According to RPBE, Ge2SbGaTe5 [P3m1] (+2.4% biaxial strain in the (0001) plane, other dimensions held) (remark: doubtful) has a density of states within about 0.2 eV of the Fermi energy of 0.217 states/eV per atom.
According to DFT (PBE), Sc2InN3 [P-3m1, no. 164] has a hole effective mass (harmonic mean over directions) of 0.404 m_e.
According to DFT (PBEsol), Pb2ZrSiO6 [Amm2] (remark: doubtful: it includes the strain energy of another functional's geometry) has an E_f of -2.29 eV per atom.
According to DFT-LDA, AlPO4 (aluminum phosphate) [I-4, no. 82] has a wavenumber of the lowest-lying optical phonon at the Brillouin zone centre (negative if imaginary) of 138.1 cm^-1.
At the MACE-MPA-0 (machine-learned potential) level, HfTi3Si4 [Pmmm] (-1.5% uniaxial strain along [001]) shows an elastic strain energy of 1.263 meV/atom and a uniaxial stress σ (positive in tension) of -1.774 GPa.
According to r2SCAN meta-GGA, Cd4HfSnO8 [P2/m, no. 10] has a lattice parameter a of 5.571 Å, a unit cell dimension b of 3.208 Å, a unit-cell parameter c of 10.09 Å, a crystal density of 8.059 g/cc, a ⟨dNN⟩ of 2.133 Å and a β (conventional cell) of 90.90 °.
According to HSE06@PBE, ordered SrHf0.5Zr0.5O3 [P4/mcc, no. 124] has a computed energy gap of 5.74 eV.
According to TASK, GaAl2As3 [I-4m2, no. 119] (uniaxial strain ε = +1% along [001]) has a computed energy gap of 2.39 eV.
At the DFT (PBEsol) level, cubic Ca3AsN shows a cell volume per atom of 20.9 A^3/atom. Measurements on Ca3AsN (Pnma) find a volume of 21.59 Å³/atom (diffraction).
At the rev-vdW-DF2 level, ScB2N3 [Fmm2, no. 42] shows a hole effective mass (harmonic mean over directions) of 1.151 m_e.
At the PET-OMat-S (machine-learned potential) level, D023 Pd3In shows an E_f of -0.46 eV per atom.
According to DFT (PBE), ordered Mg0.5Zn0.5O [P3m1, no. 156] (uniaxial strain ε = -1.5% along [1-100]) (remark: without LO-TO splitting) has a highest Γ-point phonon frequency of 520 cm^-1.
At the GFN1-xTB (tight binding) level, RuCo3Si8 [R-3m, no. 166] shows a cell volume per atom of 14.4 A^3/atom.
According to DFT (PBE), Cu2MnGeS4 [Pmn21] (+1.5% shear strain between [001] and [100]) (remark: doubtful: the gap is so narrow that the bands may be inverted) has an effective mass of electrons of 1.40 m_e.
At the WC level, LiAg [P3m1, no. 156] (uniaxial strain ε = +3% along [11-20]) shows a cell volume per atom of 16.9 A^3/atom. In the lab, unstrained LiAg (Pm-3m) shows a volume of 15.90 Å³/atom (diffraction).
At the DFT (PBE) level, ordered Cs0.5Rb0.5CdF3 [Fm-3m, no. 225] shows an effective mass of electrons of 0.42 m_e.